Ti₆PtGe₂ (space group P6̄2m), (101̄0) slab, film thickness 12.4 Å by hybrid DFT (HSE06) => density of states N(E) averaged over approximately EF ± 0.2 eV 0.827 states/eV per atom
LaIr₂GaGe (space group P4/nmm), (100) slab, film thickness 10.5 Å by DFT (r2SCAN) => density of states N(E) averaged over approximately EF ± 0.2 eV 0.559 states/eV per atom
TaSiP, (100) film, about 8 Å thick (on the ordered crystal's own axes) by mBEEF => density of states N(E) averaged over approximately EF ± 0.2 eV 0.381 states/eV per atom
SrCaRhGa (space group R3m), (112̄0) slab, film thickness 4.3 Å by DFT (PBEsol) (remark: doubtful) => density of states N(E) averaged over approximately EF ± 0.2 eV 0.538 states/eV per atom
WAl (space group Fd3̄m) by hybrid DFT (HSE06) => density of states N(E) averaged over approximately EF ± 0.2 eV 0.143 states/eV per atom
GeSbTe₃ (space group P2₁/m), sheet, 2-layer by rVV10 (remark: doubtful) => density of states N(E) averaged over approximately EF ± 0.2 eV 0.654 states/eV per atom
Sc₂Ni₂Si (space group C2/c), (010) slab, film thickness 5.0 Å by DFT (PBEsol) => density of states N(E) averaged over approximately EF ± 0.2 eV 0.830 states/eV per atom
eta-Mn₃N₂ (space group I4/mmm) by HSEsol (remark: not the ground state) => density of states N(E) averaged over approximately EF ± 0.2 eV 0.255 states/eV per atom, spin polarization P close to the Fermi level -24.77 %, largest on-site spin moment 3.671 μB; vs experimental value: ordered moment = 3.4 μB (for Mn, 11 K, neutron powder diffraction)